Simulation summary

Mo2IrRh [P4/mmm], +2.4% biaxial strain in the (001) plane; hybrid DFT (HSE06); volume 15 Å³/atom
Ba2TaSnO6 [Fm-3m]; DFT (LDA); density of states within about 0.2 eV of the Fermi level 0.198 states/eV per atom
Cd3SeC3 [P-6m2]; DFT (LDA); formation energy 0.9 eV/atom
Sn2Pb4SiO8 [I-4m2]; r2SCAN+rVV10 (remark: doubtful: the cell and its end members may not have kept one structure); energy of mixing from Sn6SiO8 and Pb6SiO8 in the F-43m structure -14.10 meV/atom
MgCdZn2Te3S [Cm]; SevenNet-0+D3(BJ) (machine-learned potential); volume 28 Å³/atom
Mg2SnO4 [Pbam]; SOGGA; volume 11 Å³/atom
SO2 [Pmc21]; r2SCAN+D3(BJ); lowest optical phonon at the zone centre (negative if imaginary) 36.06 cm⁻¹
InAlPSb [Pmc21]; hybrid DFT (HSE06); theoretical band gap 1.3 eV
LuIn2Al [P4/mmm]; rVV10; formation energy -0.3 eV/atom
Mg2SnGeP4 [I-4]; DFT (PBEsol); elastic Debye temperature 342.7 K
TiHf2NbC4 [Pmm2]; r2SCAN+SOC; volume 12 Å³/atom
rock-salt SrSe; DFT (LDA); volume 29 Å³/atom; vs measured: volume 30.23 Å³/atom (diffraction)
AlSc2In3N6 [P3m1]; hybrid DFT (HSE06); volume 11 Å³/atom
ordered Hf0.75Zr0.25O2 [I-42m]; sX-LDA; theoretical band gap 5.8 eV
In3IrAu2 [P4/mmm]; MACE-MPA-0 (machine-learned potential) (remark: doubtful: it relaxed to a cell whose proportions differ from the given one's by over 8%); lowest optical phonon at the zone centre (negative if imaginary) 22.03 cm⁻¹
Ga4PAs2Sb [I-4]; PET-OMAD-S (machine-learned potential); bulk modulus 62 GPa